Relaxed structures from a DFT study of Ag on C's site in Si2CN4 (Aea2)

They can include metastable forms and reference structures, such as a clean host or a free molecule. Learned potentials proposed many of the starting structures, and made any amorphous part.

A periodic cell (AgC11N48Si24, atomic moments summing to 2.1 μB), relaxed in r2SCAN with forces of up to 0.19 eV/Å left:
84
Lattice="10.9346 0 0 5.4673 -6.963 -7.2743 5.4673 6.963 -7.2743" pbc="T T T"
C 16.405 0.014 -14.343
N 19.298 -1.208 -11.886
C 13.708 0.045 -11.853
C 19.12 -0.017 -11.907
N 18.924 1.17 -11.872
N 13.87 -1.15 -11.845
N 13.574 1.243 -11.781
Si 7.676 -4.162 -9.689
Si 13.089 -4.13 -9.728
Si 15.874 -2.877 -9.687
Si 10.387 -2.78 -9.71
Si 16.959 2.744 -9.723
Si 11.471 2.857 -9.704
Si 8.713 4.128 -9.7
Si 14.248 4.139 -9.692
N 10.702 -1.144 -9.453
C 16.415 -0.074 -9.455
C 10.942 0.038 -9.474
N 16.665 1.102 -9.491
N 16.166 -1.25 -9.356
N 11.186 1.217 -9.428
N 8.886 -3.17 -8.951
N 15.712 3.641 -8.953
N 17.095 -3.826 -8.932
N 11.615 -3.727 -8.948
N 14.365 -3.297 -8.945
N 7.517 3.139 -8.946
N 12.969 3.274 -8.945
N 10.232 3.787 -8.947
Si 11.464 -4.123 -7.279
Si 8.738 -2.818 -7.272
Si 14.187 -2.812 -7.294
Si 7.71 2.781 -7.269
Si 13.142 2.841 -7.285
Si 15.939 4.003 -7.279
Si 10.402 4.156 -7.276
N 5.829 5.523 -7.263
Si 5.985 -4.141 -7.222
N 13.7 -1.198 -7.154
N 11.093 -5.753 -7.054
C 13.626 0.006 -7.141
N 13.54 1.21 -7.084
N 8.338 -1.206 -6.987
C 8.289 -0.004 -7.046
N 8.252 1.2 -7.038
N 10.797 5.78 -7.032
N 5.499 -5.637 -6.566
N 7.528 -3.777 -6.524
N 12.987 -3.793 -6.531
N 10.256 -3.162 -6.523
N 15.713 -3.068 -6.538
N 6.16 2.967 -6.522
N 11.63 3.189 -6.524
N 8.884 3.813 -6.526
N 14.387 3.773 -6.53
Si 13.131 -4.163 -4.859
Si 14.215 4.134 -4.855
Si 8.74 4.185 -4.854
Si 7.665 -4.125 -4.849
Si 4.913 -2.802 -4.845
Si 10.41 -2.808 -4.847
Si 6.005 2.785 -4.829
Si 11.475 2.825 -4.848
N 10.841 -1.196 -4.59
C 10.97 0.002 -4.616
N 11.097 1.2 -4.574
N 5.223 -1.175 -4.517
C 5.421 0.011 -4.517
N 5.614 1.198 -4.434
N 11.614 -3.805 -4.112
N 6.16 -3.731 -4.095
N 3.411 -3.209 -4.1
N 8.876 -3.111 -4.103
N 7.514 3.218 -4.113
N 12.995 3.165 -4.099
N 4.8 3.803 -4.114
N 10.251 3.788 -4.1
N 7.766 1.12 -2.358
N 2.861 -1.213 -2.196
C 2.727 -0.017 -2.191
C 8.183 0.001 -2.244
N 2.602 1.183 -2.142
N 8.649 -1.122 -2.043
Ag 9.963 0.096 -0.548

A periodic cell (AgC11N48Si24, charge -1, atomic moments summing to 1.4 μB), relaxed in r2SCAN with forces of up to 0.14 eV/Å left:
84
Lattice="10.9346 0 0 5.4673 -6.963 -7.2743 5.4673 6.963 -7.2743" pbc="T T T"
C 16.387 -0.054 -14.338
Ag 11.563 0.147 -14.091
N 19.261 -1.307 -11.991
C 19.13 -0.111 -11.947
N 13.872 -1.123 -11.788
N 19.001 1.086 -11.847
C 13.71 0.081 -11.676
N 13.56 1.266 -11.506
Si 10.44 -2.834 -9.778
Si 11.365 2.809 -9.755
Si 14.128 3.987 -9.753
Si 13.104 -4.26 -9.741
Si 7.696 -4.098 -9.662
Si 15.822 -2.894 -9.684
N 10.994 -1.234 -9.728
C 10.951 -0.027 -9.662
Si 16.917 2.682 -9.719
Si 8.655 4.158 -9.715
N 10.912 1.177 -9.561
C 16.423 -0.111 -9.418
N 16.845 1.018 -9.418
N 16.022 -1.246 -9.349
N 11.597 -3.852 -8.977
N 14.337 -3.359 -8.955
N 8.913 -3.049 -8.985
N 12.863 3.104 -8.96
N 15.586 3.466 -8.981
N 17.115 -3.739 -8.907
N 7.436 3.223 -8.947
N 10.158 3.765 -8.948
N 9.21 -0.801 -7.383
Si 11.419 -4.209 -7.297
Si 14.127 -2.95 -7.303
Si 8.903 -2.48 -7.333
Si 12.989 2.665 -7.307
Si 7.643 2.889 -7.274
Si 15.744 3.889 -7.327
Si 10.358 4.122 -7.274
Si 6.211 -3.695 -7.179
C 8.646 0.25 -7.187
N 16.121 5.508 -7.179
N 13.559 -1.371 -7.127
C 13.43 -0.175 -7.139
N 13.274 1.019 -7.099
N 10.938 -5.812 -7.04
N 10.911 5.702 -7.031
N 8.123 1.307 -6.943
N 12.961 -3.967 -6.544
N 10.273 -3.185 -6.538
N 15.643 -3.131 -6.532
N 7.514 -2.835 -6.46
N 6.103 3.065 -6.537
N 11.504 3.066 -6.515
N 14.263 3.515 -6.535
N 8.816 3.914 -6.521
N 6.746 -5.074 -6.347
Si 7.539 -4.155 -5.032
Si 13.094 -4.269 -4.855
Si 6.001 2.76 -4.861
Si 14.152 4.012 -4.898
Si 10.36 -2.907 -4.837
Si 4.825 -2.805 -4.844
Si 11.404 2.737 -4.822
Si 8.703 4.221 -4.822
N 4.985 -1.145 -4.581
C 5.382 -0.011 -4.587
N 10.84 -1.296 -4.524
C 10.93 -0.093 -4.55
N 5.761 1.13 -4.527
N 11.026 1.114 -4.508
N 8.831 -3.229 -4.152
N 11.564 -3.938 -4.124
N 6.101 -3.667 -4.098
N 3.324 -3.235 -4.105
N 12.927 3.118 -4.082
N 7.491 3.2 -4.113
N 4.731 3.669 -4.144
N 10.214 3.75 -4.092
N 7.947 1.05 -2.282
N 2.861 -1.157 -2.208
C 8.182 -0.136 -2.231
C 2.768 0.047 -2.198
N 8.419 -1.316 -2.127
N 2.692 1.251 -2.132

A periodic cell (AgC11N48Si24, charge -3), relaxed in r2SCAN with forces of up to 0.31 eV/Å left:
84
Lattice="10.9346 0 0 5.4673 -6.963 -7.2743 5.4673 6.963 -7.2743" pbc="T T T"
C 16.39 -0.005 -14.339
Ag 10.916 -0.002 -13.534
N 13.916 -1.166 -11.746
N 18.885 1.171 -11.742
C 13.706 0.026 -11.636
C 19.068 -0.027 -11.64
N 19.224 -1.206 -11.454
N 13.529 1.202 -11.445
Si 7.743 -4.014 -9.772
Si 10.457 -2.812 -9.773
Si 11.379 2.811 -9.774
Si 14.092 4.01 -9.773
Si 13.142 -4.218 -9.734
Si 15.888 -2.853 -9.684
Si 16.882 2.845 -9.682
Si 8.693 4.216 -9.732
N 11.019 -1.207 -9.606
C 10.919 -0.001 -9.634
N 10.819 1.204 -9.61
N 16.161 -1.191 -9.394
C 16.386 -0.003 -9.425
N 16.611 1.184 -9.387
N 11.639 -3.816 -8.967
N 17.152 -3.773 -8.955
N 14.372 -3.287 -8.965
N 8.95 -3.059 -8.967
N 12.883 3.059 -8.968
N 7.462 3.284 -8.964
N 10.194 3.808 -8.966
N 15.617 3.766 -8.956
N 12.803 0.834 -7.355
Si 11.444 -4.159 -7.288
Si 14.189 -2.958 -7.288
Si 8.86 -2.539 -7.32
N 9.039 -0.84 -7.334
Si 12.975 2.533 -7.322
Si 7.645 2.954 -7.287
Si 10.393 4.15 -7.288
Si 6.23 -3.931 -7.213
C 13.286 -0.257 -7.198
C 8.552 0.251 -7.192
Si 15.603 3.925 -7.213
N 10.937 -5.762 -7.035
N 13.727 -1.361 -7
N 8.107 1.355 -7.006
N 10.907 5.752 -7.041
N 15.695 -3.206 -6.555
N 6.139 3.202 -6.553
N 12.982 -3.944 -6.533
N 10.301 -3.125 -6.54
N 7.513 -3.032 -6.473
N 14.322 3.025 -6.472
N 11.534 3.113 -6.54
N 8.854 3.939 -6.532
N 15.168 5.293 -6.352
N 6.666 -5.297 -6.349
Si 7.486 -4.307 -5.086
Si 14.345 4.303 -5.089
Si 4.876 -2.812 -4.887
Si 6.024 2.815 -4.884
Si 13.09 -4.196 -4.825
Si 10.324 -2.845 -4.837
Si 11.514 2.833 -4.836
Si 8.751 4.196 -4.825
N 5.108 -1.151 -4.653
C 5.451 0.003 -4.671
C 10.921 -0.007 -4.565
N 5.793 1.156 -4.63
N 10.674 -1.191 -4.532
N 11.167 1.177 -4.533
N 8.836 -3.3 -4.154
N 13 3.292 -4.153
N 11.576 -3.785 -4.091
N 6.107 -3.692 -4.113
N 3.356 -3.166 -4.122
N 7.544 3.175 -4.122
N 4.791 3.697 -4.114
N 10.26 3.77 -4.091
N 8.173 -1.306 -2.291
C 8.099 -0.106 -2.275
C 2.807 0.104 -2.268
N 2.733 1.304 -2.293
N 2.899 -1.104 -2.203
N 8.007 1.103 -2.218

A periodic cell (AgC11N48Si24, atomic moments summing to 0.7 μB), relaxed in r2SCAN:
84
Lattice="10.9346 0 0 5.4673 -6.963 -7.2743 5.4673 6.963 -7.2743" pbc="T T T"
C 16.391 -0.053 -14.332
Ag 11.648 0.091 -14.188
N 19.283 -1.286 -12.002
C 19.136 -0.091 -11.948
N 13.86 -1.123 -11.828
N 19.005 1.104 -11.846
C 13.725 0.08 -11.713
N 13.597 1.27 -11.548
Si 10.443 -2.834 -9.775
Si 14.123 4.013 -9.752
Si 13.107 -4.249 -9.74
Si 7.689 -4.106 -9.666
Si 15.816 -2.889 -9.693
N 10.974 -1.231 -9.681
Si 16.927 2.676 -9.731
Si 11.362 2.812 -9.743
Si 8.654 4.158 -9.714
C 10.947 -0.023 -9.627
N 10.922 1.181 -9.536
N 16.049 -1.251 -9.357
C 16.434 -0.111 -9.424
N 16.841 1.022 -9.415
N 11.598 -3.857 -8.98
N 14.331 -3.334 -8.956
N 8.912 -3.067 -8.993
N 12.863 3.125 -8.962
N 15.588 3.464 -8.996
N 10.157 3.775 -8.95
N 17.099 -3.758 -8.914
N 7.436 3.221 -8.949
Si 11.432 -4.214 -7.299
Si 14.114 -2.921 -7.307
Si 8.921 -2.535 -7.345
N 9.092 -0.854 -7.317
Si 12.989 2.686 -7.31
Si 7.648 2.885 -7.28
Si 15.727 3.82 -7.34
Si 10.36 4.126 -7.276
N 16.162 5.479 -7.303
Si 6.147 -3.721 -7.2
C 8.571 0.22 -7.152
N 13.566 -1.341 -7.112
C 13.453 -0.143 -7.128
N 13.32 1.053 -7.091
N 10.95 -5.811 -7.033
N 10.902 5.704 -7.021
N 8.092 1.302 -6.935
N 12.969 -3.955 -6.548
N 10.291 -3.187 -6.538
N 15.635 -3.11 -6.527
N 7.545 -3.023 -6.484
N 6.106 3.081 -6.535
N 11.507 3.071 -6.518
N 14.255 3.564 -6.53
N 8.815 3.909 -6.529
N 6.655 -5.101 -6.313
Si 7.543 -4.164 -4.99
Si 13.095 -4.253 -4.86
Si 5.998 2.77 -4.852
Si 14.146 4.03 -4.88
Si 10.364 -2.898 -4.838
Si 4.824 -2.797 -4.832
Si 11.401 2.739 -4.827
Si 8.704 4.211 -4.832
N 5.028 -1.148 -4.558
C 5.391 -0.003 -4.574
N 10.836 -1.29 -4.519
C 10.931 -0.087 -4.548
N 5.745 1.146 -4.527
N 11.035 1.119 -4.507
N 8.825 -3.199 -4.15
N 11.564 -3.933 -4.128
N 6.091 -3.69 -4.099
N 3.321 -3.218 -4.106
N 12.924 3.123 -4.08
N 7.49 3.205 -4.115
N 4.736 3.697 -4.147
N 10.211 3.754 -4.098
N 7.971 1.064 -2.278
N 2.846 -1.16 -2.195
C 8.207 -0.119 -2.215
C 2.755 0.042 -2.188
N 8.456 -1.297 -2.093
N 2.663 1.246 -2.103

A periodic cell (AgC11N48Si24, charge -1, atomic moments summing to 1.4 μB), relaxed in r2SCAN with forces of up to 0.17 eV/Å left:
84
Lattice="10.9346 0 0 5.4673 -6.963 -7.2743 5.4673 6.963 -7.2743" pbc="T T T"
C 16.405 -0.001 -14.359
Ag 10.923 0.001 -13.584
N 19.015 -1.293 -11.802
N 13.866 -1.125 -11.76
C 18.991 -0.086 -11.83
C 13.817 0.084 -11.839
N 18.94 1.124 -11.771
N 13.797 1.291 -11.831
Si 10.479 -2.824 -9.781
Si 11.391 2.824 -9.783
Si 13.171 -4.19 -9.738
Si 7.746 -4.07 -9.742
Si 15.897 -2.825 -9.7
N 10.989 -1.208 -9.652
C 10.935 0 -9.672
N 10.88 1.207 -9.659
Si 16.907 2.828 -9.699
Si 14.122 4.072 -9.743
Si 8.7 4.191 -9.739
N 16.202 -1.188 -9.373
C 16.402 0.002 -9.407
N 16.602 1.192 -9.364
N 11.665 -3.807 -8.973
N 14.391 -3.249 -8.965
N 8.964 -3.068 -8.999
N 12.907 3.067 -9.001
N 7.477 3.256 -8.966
N 10.205 3.805 -8.973
N 17.152 -3.755 -8.947
N 15.651 3.758 -8.946
Si 8.943 -2.562 -7.354
Si 12.925 2.56 -7.356
Si 11.479 -4.169 -7.296
Si 14.188 -2.929 -7.292
N 8.986 -0.878 -7.3
N 12.875 0.874 -7.315
Si 7.682 2.934 -7.293
Si 10.391 4.168 -7.296
Si 6.189 -3.852 -7.232
C 13.311 -0.235 -7.161
C 8.559 0.236 -7.16
Si 15.678 3.849 -7.231
N 10.954 -5.759 -7.055
N 10.922 5.756 -7.06
N 13.699 -1.356 -6.959
N 8.179 1.362 -6.972
N 15.717 -3.123 -6.553
N 6.153 3.124 -6.552
N 13.023 -3.963 -6.543
N 7.62 -3.204 -6.542
N 10.354 -3.119 -6.537
N 11.515 3.117 -6.536
N 14.248 3.198 -6.54
N 8.847 3.968 -6.543
N 6.407 -5.244 -6.255
N 15.447 5.241 -6.255
Si 7.58 -4.174 -5.048
Si 14.289 4.174 -5.045
Si 4.883 -2.793 -4.866
Si 6.053 2.794 -4.865
Si 13.111 -4.227 -4.838
Si 10.37 -2.823 -4.832
Si 11.498 2.821 -4.831
Si 8.759 4.228 -4.837
N 5.103 -1.146 -4.59
C 5.467 0.001 -4.615
C 10.934 -0.001 -4.554
N 5.83 1.148 -4.58
N 10.777 -1.199 -4.522
N 11.09 1.197 -4.518
N 11.593 -3.82 -4.107
N 6.15 -3.677 -4.128
N 3.38 -3.211 -4.125
N 8.841 -3.177 -4.138
N 7.556 3.211 -4.125
N 13.028 3.175 -4.139
N 4.787 3.68 -4.128
N 10.276 3.819 -4.108
N 2.882 -1.133 -2.234
C 8.145 -0.071 -2.212
C 2.791 0.072 -2.211
N 8.061 1.136 -2.235
N 8.223 -1.272 -2.126
N 2.707 1.273 -2.124

A periodic cell (AgC11N48Si24, atomic moments summing to 0.7 μB), relaxed in r2SCAN:
84
Lattice="10.9346 0 0 5.4673 -6.963 -7.2743 5.4673 6.963 -7.2743" pbc="T T T"
C 16.393 -0.027 -14.335
Ag 11.315 0.143 -14.005
N 19.273 -1.297 -12.042
C 19.123 -0.103 -11.955
N 13.854 -1.1 -11.796
C 13.794 0.114 -11.804
N 18.989 1.09 -11.826
N 13.75 1.32 -11.745
Si 10.447 -2.814 -9.771
Si 13.118 -4.214 -9.733
Si 15.833 -2.879 -9.681
N 10.965 -1.206 -9.69
Si 16.925 2.699 -9.724
Si 11.374 2.845 -9.744
Si 14.127 4.056 -9.744
Si 8.655 4.169 -9.711
Si 7.697 -4.105 -9.644
C 10.956 0.002 -9.645
N 10.952 1.208 -9.567
C 16.442 -0.094 -9.405
N 16.787 1.058 -9.381
N 16.12 -1.253 -9.349
N 11.611 -3.827 -8.973
N 8.921 -3.053 -8.99
N 12.872 3.151 -8.96
N 15.598 3.51 -8.994
N 17.102 -3.768 -8.899
N 14.342 -3.299 -8.944
N 7.444 3.223 -8.946
N 10.161 3.794 -8.947
Si 11.447 -4.191 -7.293
Si 14.121 -2.903 -7.29
Si 8.939 -2.523 -7.341
N 9.086 -0.839 -7.311
Si 12.97 2.685 -7.314
Si 7.659 2.904 -7.275
Si 15.712 3.8 -7.328
Si 10.362 4.152 -7.273
Si 6.15 -3.709 -7.187
N 13.23 1.037 -7.163
N 15.971 5.488 -7.201
N 13.538 -1.345 -7.057
C 13.401 -0.152 -7.134
C 8.576 0.239 -7.141
N 10.954 -5.786 -7.039
N 10.902 5.73 -7.024
N 8.11 1.326 -6.92
N 12.991 -3.966 -6.543
N 10.317 -3.154 -6.53
N 7.582 -3.068 -6.501
N 15.653 -3.043 -6.523
N 6.118 3.11 -6.534
N 11.506 3.099 -6.508
N 14.259 3.49 -6.507
N 8.819 3.939 -6.524
N 6.482 -5.089 -6.218
Si 7.563 -4.118 -5.008
Si 13.104 -4.257 -4.851
Si 6.007 2.792 -4.851
Si 14.145 4.013 -4.873
Si 10.379 -2.872 -4.827
Si 4.832 -2.766 -4.821
Si 11.401 2.757 -4.817
Si 8.708 4.236 -4.825
C 5.391 0.017 -4.554
N 5.751 1.164 -4.553
N 10.871 -1.272 -4.495
N 5.023 -1.126 -4.49
C 10.943 -0.069 -4.54
N 11.024 1.138 -4.515
N 11.573 -3.922 -4.122
N 6.114 -3.649 -4.094
N 3.335 -3.224 -4.1
N 8.831 -3.141 -4.141
N 12.925 3.12 -4.06
N 7.493 3.232 -4.109
N 4.74 3.706 -4.141
N 10.214 3.775 -4.089
N 7.992 1.1 -2.29
N 2.813 -1.156 -2.197
C 8.212 -0.084 -2.201
C 2.745 0.048 -2.16
N 8.443 -1.263 -2.054
N 2.68 1.253 -2.054

A periodic cell (AgC11N48Si24, atomic moments summing to 0.6 μB), relaxed in r2SCAN:
84
Lattice="10.9346 0 0 5.4673 -6.963 -7.2743 5.4673 6.963 -7.2743" pbc="T T T"
C 16.4 0.001 -14.332
Ag 10.941 0.007 -13.181
C 13.698 -0.001 -11.873
C 19.104 0.003 -11.875
N 13.984 -1.168 -11.844
N 19.362 -1.178 -11.844
N 13.384 1.167 -11.84
N 18.873 1.182 -11.841
Si 7.667 -4.153 -9.713
Si 13.158 -4.12 -9.706
Si 10.407 -2.827 -9.711
Si 15.879 -2.822 -9.724
Si 11.447 2.833 -9.707
Si 16.914 2.812 -9.718
Si 8.695 4.133 -9.701
Si 14.192 4.159 -9.714
N 10.771 -1.19 -9.489
N 16.298 -1.204 -9.504
C 10.932 0.005 -9.486
C 16.402 -0.004 -9.511
N 16.506 1.195 -9.461
N 11.095 1.199 -9.441
N 11.635 -3.779 -8.96
N 17.096 -3.772 -8.963
N 8.894 -3.194 -8.967
N 14.36 -3.134 -8.959
N 7.498 3.137 -8.96
N 12.959 3.212 -8.968
N 10.219 3.786 -8.962
N 15.696 3.77 -8.965
Si 5.928 -4.065 -7.28
Si 11.471 -4.143 -7.287
Si 8.716 -2.859 -7.289
Si 14.168 -2.759 -7.288
Si 7.69 2.763 -7.291
Si 13.137 2.863 -7.294
Si 10.387 4.145 -7.289
Si 15.923 4.067 -7.283
N 13.673 -1.157 -7.068
C 8.24 -0.044 -7.064
C 13.616 0.047 -7.073
N 8.184 1.16 -7.074
N 11.113 -5.771 -7.022
N 8.303 -1.247 -6.995
N 13.551 1.25 -7.02
N 10.752 5.772 -7.033
N 15.852 -5.393 -6.924
N 6.001 5.384 -6.898
N 14.363 3.836 -6.552
N 7.491 -3.836 -6.549
N 12.98 -3.767 -6.533
N 10.234 -3.196 -6.539
N 15.72 -2.955 -6.533
N 6.138 2.966 -6.536
N 11.62 3.193 -6.54
N 8.877 3.771 -6.535
Si 7.63 -4.151 -4.863
Si 13.112 -4.14 -4.863
Si 10.373 -2.824 -4.865
Si 11.483 2.808 -4.869
Si 8.751 4.144 -4.866
Si 14.215 4.148 -4.866
Si 4.904 -2.776 -4.825
Si 6.015 2.789 -4.829
N 10.704 -1.192 -4.609
C 10.934 -0.01 -4.644
N 11.166 1.171 -4.625
C 5.467 0.002 -4.469
N 5.243 -1.179 -4.413
N 5.695 1.183 -4.443
N 6.119 -3.778 -4.115
N 11.601 -3.773 -4.115
N 3.396 -3.194 -4.104
N 8.859 -3.194 -4.117
N 7.515 3.224 -4.104
N 12.993 3.186 -4.118
N 10.251 3.744 -4.115
N 4.79 3.774 -4.116
N 2.83 -1.212 -2.182
N 8.396 -1.172 -2.164
C 2.689 -0.016 -2.202
C 8.242 0.025 -2.215
N 2.553 1.183 -2.172
N 8.083 1.218 -2.223

A periodic cell (AgC23N96Si48, charge -3), relaxed in r2SCAN with forces of up to 0.11 eV/Å left:
168
Lattice="0 -13.9259 0 0 0 -14.5487 10.9346 -6.963 -7.2743" pbc="T T T"
N 10.226 -17.132 -21.075
N 9.723 -8.616 -20.896
Si 8.91 -9.6 -19.636
Si 10.373 -16.741 -19.403
Si 7.647 -18.121 -19.349
N 10.626 -15.088 -19.145
N 7.918 -5.79 -18.968
C 8.152 -6.983 -18.886
N 7.541 -10.598 -18.723
N 8.346 -8.157 -18.714
N 8.847 -17.098 -18.643
N 10.273 -10.203 -18.631
Si 7.72 -10.998 -17.087
Si 4.983 -9.726 -17.052
Si 8.714 -16.689 -16.98
Si 10.442 -9.781 -17.007
Si 5.976 -4.093 -16.954
N 5.442 -8.098 -16.947
C 8.219 -13.852 -16.808
N 8.087 -12.655 -16.83
C 5.515 -6.905 -16.816
N 8.348 -15.055 -16.72
N 10.897 -8.169 -16.7
C 10.933 -6.962 -16.746
N 5.585 -5.709 -16.638
N 6.197 -10.684 -16.28
N 3.464 -10.004 -16.271
N 7.489 -17.643 -16.208
N 10.218 -17.08 -16.214
N 8.932 -10.107 -16.228
N 4.767 -3.116 -16.203
Si 6.035 -11.058 -14.611
Si 8.771 -9.765 -14.567
Si 3.388 -9.501 -14.598
N 3.6 -7.807 -14.622
Si 7.658 -18.049 -14.55
Si 4.95 -16.691 -14.524
Si 10.385 -16.746 -14.543
Si 2.21 -4.029 -14.525
N 5.693 -12.7 -14.364
Si 0.757 -10.896 -14.446
C 3.104 -6.724 -14.443
N 5.438 -15.095 -14.277
C 5.55 -13.894 -14.348
N 8.41 -8.135 -14.26
C 8.226 -6.945 -14.327
N 8.048 -5.752 -14.328
N 10.772 -15.121 -14.247
N 2.657 -5.626 -14.227
N 6.142 -17.717 -13.79
N 8.873 -17.095 -13.773
N 7.551 -10.737 -13.837
N 4.829 -10.119 -13.85
N 10.275 -10.129 -13.788
N 0.708 -3.758 -13.8
N 3.429 -3.048 -13.776
N 2.046 -9.98 -13.743
N 1.211 -12.276 -13.621
Ag 0 -0.001 -13.531
Si 2.022 -11.289 -12.362
Si 7.669 -11.112 -12.165
Si 4.869 -9.854 -12.153
Si 8.723 -16.767 -12.089
Si 10.4 -9.791 -12.104
Si 6 -4.198 -12.121
Si 0.561 -4.146 -12.128
Si 3.288 -2.768 -12.075
C 8.179 -13.951 -11.899
N 8.034 -12.757 -11.942
C -0.001 -6.962 -11.903
C 5.437 -7.023 -11.898
N 0.308 -5.798 -11.866
N 5.656 -5.832 -11.897
N 8.325 -15.147 -11.801
N 5.222 -8.205 -11.841
N 10.752 -8.156 -11.83
N 3.026 -15.095 -11.7
C 2.781 -13.905 -11.611
N 7.522 -17.773 -11.364
N 2.579 -12.733 -11.435
N 6.16 -10.758 -11.432
N 0.66 -10.684 -11.356
N 3.392 -10.294 -11.449
N 8.892 -10.189 -11.372
N 2.087 -3.787 -11.368
N 4.807 -3.227 -11.354
N 10.245 -17.11 -11.346
Si 5.95 -11.166 -9.778
Si 3.215 -9.892 -9.813
Si 7.677 -18.144 -9.685
Si 4.96 -16.799 -9.68
Si 10.409 -16.772 -9.655
N 5.49 -12.794 -9.671
Si 0.491 -11.107 -9.732
Si 8.685 -9.865 -9.68
Si 2.22 -4.199 -9.706
N 2.848 -8.234 -9.556
C 5.42 -13.987 -9.542
N 8.208 -8.25 -9.495
C 2.715 -7.037 -9.536
C 8.13 -7.05 -9.476
N 5.353 -15.183 -9.364
N 10.729 -15.117 -9.409
N 0.035 -12.718 -9.427
N 2.586 -5.834 -9.449
N 8.03 -5.847 -9.425
N 7.469 -10.887 -8.997
N 2.001 -10.782 -8.954
N 4.736 -10.208 -9.005
N 6.167 -17.777 -8.928
N 8.89 -17.177 -8.941
N 10.212 -10.146 -8.925
N 0.715 -3.808 -8.941
N 3.446 -3.246 -8.933
Si 8.723 -16.862 -7.251
N 7.338 -13.082 -7.349
Si 7.547 -11.388 -7.324
Si 2.162 -11.125 -7.293
Si 4.899 -9.834 -7.337
Si 0.549 -4.144 -7.269
Si 3.277 -2.842 -7.275
C 7.831 -14.167 -7.169
Si 10.179 -9.993 -7.174
Si 5.985 -4.202 -7.249
N 2.888 -15.139 -7.051
C 2.708 -13.946 -7.053
N 5.242 -8.192 -7.089
C 5.384 -6.998 -7.072
N 8.273 -15.266 -6.951
N 2.522 -12.756 -6.989
C 0 -6.964 -7.01
N 0.162 -5.769 -6.975
N 5.496 -5.798 -7
N 6.105 -10.774 -6.576
N 3.382 -10.155 -6.562
N 7.506 -17.845 -6.502
N 8.887 -10.905 -6.469
N 0.658 -10.761 -6.513
N 2.06 -3.796 -6.499
N 4.793 -3.176 -6.516
Si 6.064 -11.038 -4.879
Si 3.264 -9.781 -4.89
Si 4.935 -16.694 -4.846
Si 0.534 -11.1 -4.829
Si 2.211 -4.125 -4.816
N 2.901 -8.135 -4.667
N 5.278 -15.06 -4.623
C 5.497 -13.869 -4.624
N 0.183 -12.735 -4.556
N 5.712 -12.688 -4.566
C 2.755 -6.941 -4.625
C 0 -0.001 -4.584
N 2.608 -5.745 -4.527
N 4.773 -10.135 -4.157
N 6.128 -17.666 -4.08
N 2.042 -10.703 -4.096
N 0.689 -3.782 -4.072
N 3.412 -3.12 -4.09
Si 2.247 -11.026 -2.405
Si 0.525 -4.119 -2.381
Si 3.257 -2.748 -2.412
N 2.906 -15.045 -2.151
C 2.804 -13.842 -2.202
N 2.725 -12.641 -2.22
C -0.001 -6.964 -2.158
N 0.204 -5.773 -2.135
N 2.044 -3.715 -1.667
N 0.721 -10.745 -1.648
